Computed values

[r²SCAN+rVV10] Ba2CaLaSb3 (space group P3c1): mass per unit volume = 5.34 g/cm^3, atomisation energy per atom = 4.10 eV atom⁻¹
[G0W0@r²SCAN (with r²SCAN's spin-orbit coupling added)] ZrOSe (space group #129): calculated direct bandgap Eg,dir (G0W0 with SOC) = 1.45 eV, calculated G₀W₀+SOC gap difference Eg(direct) − Eg(fundamental) = 0.00 eV
[r2SCAN meta-GGA] Na6Pd2As (sodium palladium arsenide) (space group #189): magnetic moment = 0.00 μB per atom
[r2SCAN meta-GGA] Sc2Mo2C3 (scandium molybdenum carbide) (space group #12): mass per unit volume = 5.79 g/cm^3, atomisation energy per atom = 6.55 eV atom⁻¹, total density of states (TDOS) at EF = 0.32 per eV per atom
[r²SCAN+rVV10] HfS2 (hafnium disulfide) (space group #141): formation energy from the elements = -1.69 eV atom⁻¹
[r²SCAN, from the optical spectrum] cubic BaOsO3: Drude plasma energy ħω_p = 4.08 eV
[an optimally tuned hybrid with spin-orbit coupling] CaPbF4 (space group Fd-3m): calculated band gap Eg = 7.49 eV
[r²SCAN+rVV10] LiBaSb (lithium barium antimonide) (space group #194): electron effective mass for density of states calculations = 1.12 m_e, m*e along the lightest axis = 0.32 m_e, largest principal value of the conduction-band effective mass tensor = 0.84 m_e, CB to CB+1 separation ΔE at the CBM k-point = 0.48 eV, valence-band DOS effective mass = 0.61 m_e, lowest hole effective mass in any crystal direction = 0.34 m_e
[r²SCAN+rVV10] KEuSnF6 (potassium europium tin fluoride) (space group #174): formation energy from the elements = -3.28 eV atom⁻¹
[DD-r²SCANH with spin-orbit coupling] elpasolite CLYB: calculated band gap Eg = 6.69 eV [experiment: band gap 5.7 eV]
[r2SCAN meta-GGA] cubic barium zirconate: ν of the most intense IR absorption = 198 1/cm, integrated molar absorption coefficient of the strongest IR line = 3335 km/mol per formula unit, volume-normalized sum of all IR mode intensities = 92.29 km/mol per Å³, IR intensity ratio I_max/ΣI = 49 %, maximum phonon frequency ω_max at the Gamma point (no NAC) = 495 1/cm [experiment: highest zone-centre phonon 516 cm⁻¹ (cubic perovskite, single crystal, infrared reflectivity with Kramers-Kronig analysis)]
[rev-vdW-DF2] PbICl (lead chloride iodide) (space group #129): mass per unit volume = 6.68 g/cm^3, energy relative to competing phases = 15 meV per atom
[r²SCAN+U] SrNiF6 (strontium nickel fluoride) (space group #148): mass per unit volume = 4.55 g/cm^3, energy relative to competing phases = -96 meV per atom
[r2SCAN meta-GGA] AlIrS (space group P213): magnetic moment = 0.00 μB per atom
[HSE06 hybrid DFT] α-tin monosulfide: atomic volume = 25.1 Å^3/atom [experiment: volume 24.54 Å³/atom (diffraction)]
[r²SCAN+rVV10] Li5Al6F4 (lithium aluminum fluoride) (space group #164): magnetic moment = 0.00 μB per atom
[r²SCAN+rVV10] Zr2N2ICl (space group P2/m): formation energy from the elements = -1.94 eV atom⁻¹
[r2SCAN meta-GGA] KNa2TaSe4 (potassium sodium tantalum selenide) (space group #121): atomic volume = 30.9 Å^3/atom
[r2SCAN meta-GGA] LiScHf2N4 (lithium scandium hafnium nitride) (space group #119): magnetic moment = 0.00 μB per atom
[HSE06 hybrid DFT] matlockite lead chlorofluoride: calculated Eg (direct) = 4.59 eV [experiment: band gap 5.2 eV (single crystal, reflection spectroscopy)]
[anisotropic Eliashberg theory in PBEsol] Rh2BH (space group P63/mmc): superconducting critical temperature Tc (anisotropic Migdal–Eliashberg) = 1.3 K
[r²SCANh] MnAgAs (space group P4/nmm): r2SCANh band gap = 0.93 eV, r²SCANh direct–fundamental gap difference = 0.00 eV
[r2SCAN meta-GGA] Al2SiCN2 (space group #44): hole effective mass in the heaviest direction = 7.57 m_e, energy separation between the highest and second-highest valence bands at the VBM k-point = 1.17 eV, minimum direct CB1–CB2 splitting near the CBM = 2.67 eV, smallest separation ΔE_min to the next band for near-edge hole states = 0.26 eV
[r2SCAN meta-GGA] Li5ScCl8 (lithium scandium chloride) (space group #65): calculated band gap Eg = 4.40 eV